Calculated properties

## KLi2P in R-3m
PBEsol results
calculated band-gap energy: 0.62 eV

## W3Rh2Pt in P3m1
HSE06 results
calculated band-gap energy: 0.00 eV

## CsWBr6 in R-3m
AM05 results
calculated band-gap energy: 0.00 eV

## rhombohedral LiYTe$_2$ in R-3m, no. 166
rSCAN results
calculated band-gap energy: 1.32 eV

## rhombohedral In$_2$GeS in R-3m, no. 166
HSE06 results
calculated band-gap energy: 0.00 eV

## hexagonal lanthana, shear strain of +1.8% between the [1-100] and [0001] directions
sX-LDA results
calculated band-gap energy: 4.95 eV
measured: unstrained La2O3 (P-3m1): band gap = 5.4 eV (single crystal, optical absorption edge)

## triclinic BeInAlTeSe$_3$ in P1, no. 1
HSE06 results
calculated band-gap energy: 2.11 eV

## monoclinic ordered Al$_{0.25}$In$_{0.75}$P$_{0.75}$Sb$_{0.25}$ in Pm, no. 6
HSE06 results
calculated band-gap energy: 0.87 eV

## Ba2BeN2 in I4/mmm, -1.5% uniaxial strain along [100]
r2SCAN results
calculated band-gap energy: 1.09 eV

## Rb2HfF6 in Fm-3m
AM05 results
calculated band-gap energy: 7.15 eV

## orthorhombic magnesium orthotitanate in Pbam, no. 55
HSE06 results
calculated band-gap energy: 4.29 eV

## Ti2ZnGe in I4/mmm
HSE12 results
calculated band-gap energy: 0.00 eV